First-principles data

(01-11) Cd2Hg surface in P-3m1, #164 by r2SCAN+rVV10 => E_surf 0.54 J m⁻²
BeCu8Lu7Pt16 in P4/mmm, #123 by r2SCAN => theoretical band gap 0.00 eV
beta-GaS in P63/mmc by r2SCAN => mean atomic volume 22.6 Å3/atom; vs expt.: volume 21.57 Å³/atom (diffraction)
Li3Ga3As4O12 in P21212 by r2SCAN => mean atomic volume 14.5 Å3/atom
CuRh2O4 in I41/amd by r2SCAN+U => magnetic moment per atom 0.14 μ_B/atom
Be4Se3Te in Pmn21, #31 by a search for surface states (r2SCAN) (remark: may differ on a face or cut of like energy) => theoretical energy range of the band gap covered by surface states 0.27 eV, theoretical extent of occupied surface states into the band gap 0.00 eV, theoretical energy depth to which empty surface states extend into the bandgap 0.27 eV
SSn in Cc, #9, treated as non-magnetic by r2SCAN+rVV10 => E_form -0.49 eV/atom; vs expt.: SSn (Pnma): formation enthalpy -100 kJ/mol (298 K)
(001) As5SU3 surface in Pmmn, #59 by RPBE => adsorption energy of atomic hydrogen at the GGA-RPBE level 0.29 eV, *OH adsorption energy ΔE from RPBE -0.45 eV, E_ads(H) − E_ads(OH) (RPBE) 0.74 eV
B3BiO6 in C2, #5 by r2SCAN+rVV10 => E_form -2.33 eV/atom
(111) CsNbO6Te surface in P4122, #91 by r2SCAN => E_surf 1.05 J m⁻²
Sc3AsS3 in Pm-3m by r2SCAN => modulus of elasticity in shear 60 GPa, elastic modulus 147 GPa
Mg2SnTe4 in I-4, #82, interstitial silver by r2SCAN+rVV10 => partial atomic volume of a single added Ag atom 30.3 Å^3, net spin moment change of the simulation cell after inserting one silver atom 0.00 Bohr magnetons